{"compound": "FeTa2S6", "space_group": "C2/m", "method": "r²SCAN+U+rVV10", "mean atomic volume [Å3/atom]": 20.2}
{"compound": "ThTi2O6", "space_group": "C2/m, No. 12", "method": "HSE06", "mean atomic volume [Å3/atom]": 12.8, "experiment": "volume 12.86 Å³/atom (diffraction)"}
{"compound": "Sr2Pd", "space_group": "Pnma", "method": "r²SCAN", "mean atomic volume [Å3/atom]": 32.7}
{"compound": "BaPtIn6", "space_group": "P4/mmm, No. 123", "method": "r²SCAN", "mean atomic volume [Å3/atom]": 26.5}
{"compound": "SnV2O7", "space_group": "Pa-3", "method": "r²SCAN", "mean atomic volume [Å3/atom]": 16.9}
{"compound": "FeGa8Si7O28", "space_group": "P1, No. 1", "method": "r²SCAN", "mean atomic volume [Å3/atom]": 11.1}
{"compound": "ordered Ba2GeTe2.5Se1.5", "space_group": "P1, No. 1", "method": "r²SCAN+rVV10", "mean atomic volume [Å3/atom]": 35.0}
{"compound": "ZrGe2", "space_group": "Cmcm, No. 63", "method": "HSE06", "mean atomic volume [Å3/atom]": 18.1, "experiment": "volume 17.78 Å³/atom (diffraction)"}
{"compound": "Ti2BN", "space_group": "Cmcm", "method": "r²SCAN", "mean atomic volume [Å3/atom]": 10.1}
{"compound": "NiIrSi", "space_group": "Pnma", "method": "OFR2", "mean atomic volume [Å3/atom]": 12.0}
{"compound": "Ag2HgGeTeS3", "space_group": "Cm, No. 8", "method": "r²SCAN", "mean atomic volume [Å3/atom]": 25.0}
{"compound": "ordered Hg0.5Cd0.5Se0.5S0.5", "space_group": "Cc, No. 9", "method": "r²SCAN+rVV10", "mean atomic volume [Å3/atom]": 26.9}
{"compound": "ZrNbTe4", "space_group": "C2/m", "method": "vdW-DF3-opt2", "mean atomic volume [Å3/atom]": 27.6}
{"compound": "CuHg2InSe4", "space_group": "I-4, No. 82", "method": "r²SCAN+rVV10", "mean atomic volume [Å3/atom]": 26.5}
{"compound": "MgZr5In3", "space_group": "P63/mcm", "method": "r²SCAN", "mean atomic volume [Å3/atom]": 22.2}
{"compound": "MnCo5Ga4", "space_group": "P4/mmm", "method": "r²SCAN", "mean atomic volume [Å3/atom]": 11.7}
{"compound": "Y15CrAu16", "space_group": "Fm-3m, No. 225", "method": "r²SCAN", "mean atomic volume [Å3/atom]": 22.7}
{"compound": "Gd2ZrO5", "space_group": "P21/c", "method": "HSE06", "mean atomic volume [Å3/atom]": 13.8}
{"compound": "Pb15SbSe16", "space_group": "Im-3m, No. 229", "method": "r²SCAN+rVV10", "mean atomic volume [Å3/atom]": 28.8}
{"compound": "CuIn3Sb2Te2", "space_group": "P-4m2, No. 115", "method": "HSE06", "mean atomic volume [Å3/atom]": 32.8}
{"compound": "Ce2Ta3O8Se2", "space_group": "Pnnm, No. 58", "method": "r²SCAN", "mean atomic volume [Å3/atom]": 15.1}
{"compound": "mitrofanovite Pt3Te4", "method": "rev-vdW-DF2", "mean atomic volume [Å3/atom]": 23.9, "experiment": "volume 23.21 Å³/atom (diffraction)"}
{"compound": "Pb7ScTi8O24", "space_group": "P4mm", "method": "r²SCAN", "mean atomic volume [Å3/atom]": 13.0}
{"compound": "CaRuO4", "space_group": "Cmcm", "method": "r²SCAN", "mean atomic volume [Å3/atom]": 12.8}